Computed values

MgTiPd14 [P4/mmm], neutral Mg-on-Pd antisite (site 2 of 5), 32-atom cell, from the pure elements by GGA-PBEsol => defect formation energy -1.88 eV
Sc8CN3 [R-3m], Hf substituting for Sc (next to 3 N), 1 in 16 by GGA-PBEsol => electronic density of states near the Fermi level (within about 0.4 eV) 0.673 states/eV per atom
Mg2Cu2HfSiO8 [C2/m, No. 12] by r²SCAN => formation enthalpy -2.39 eV/atom
La3Pd3Ge [Imm2, No. 44] by HSE => calculated VBM–CBM gap 0.00 eV
4Hb-TaSe2 [P63/mmc], Te substituting for Se (site 1 of 2), 1 in 24 by r2SCAN+D3(BJ) => unit cell dimension a 3.472 angstrom, cell length c 25.32 angstrom, mean distance between the dopant and its 3 nearest neighbours 2.774 angstrom, ΔV/V (per-atom volumes) 0.872 %
CrRh3(100) slab [I4/mmm, No. 139], 3.7 Å thin film by GGA-PBEsol => specific surface energy 2.76 J m⁻²
Ba3Sr [C2/m], (100) surface, 15.3 Å film by HSE => E_vac − E_F 2.32 eV
MgCdZn6S8 [P-42m, No. 111], bismuth replacing zinc (site 1 of 3), sublattice concentration 1/12 by HSE => total magnetization of the cell 1 μ_B, largest local magnetic moment (spin contribution) 0.285 μ_B
LuVO3 perovskite(100) slab, 8.3 Å thin film by HSEsol (remark: doubtful: this k-mesh is coarse for a metal) => ionization potential (IP) 4.90 eV
Bi2Ge2O7 [C2/m, No. 12] by evGW0@PBEsol => calculated VBM–CBM gap 3.32 eV
PdPtIn2F12 [C2/m, No. 12] by r2SCAN+D3(BJ) => avg. distance from Pt to its 6 NNs 1.963 angstrom, avg. distance from Pd to its 6 NNs 2.172 angstrom
BSe [R3m, No. 160], free-standing 2D crystal, layer count 4 by rev-vdW-DF2 (remark: doubtful) => ionization potential (IP) 5.43 eV
TaVO5 [P-1, No. 2] by r²SCAN => volume 11.1 Å³ per atom; vs measured: TaVO5 (Pnma): volume = 16.19 Å³/atom (diffraction)
As7P [P1] by PET-OMat-S (machine-learned potential) (remark: doubtful: it includes the strain energy of another functional's geometry) => formation enthalpy 0.05 eV/atom
Mg2Pb2SnS5 [R3m, No. 160], neutral vacancy on the magnesium sublattice (site 1 of 2), 30-atom supercell, referenced to the pure elements by LDA (remark: doubtful: it includes the strain energy of another functional's geometry) => defect formation energy 3.27 eV
W6PtNi [P4/mmm, No. 123], neutral nickel-on-platinum antisite, 32-atom supercell, referenced to the pure elements by GGA-PBEsol => defect formation energy 0.86 eV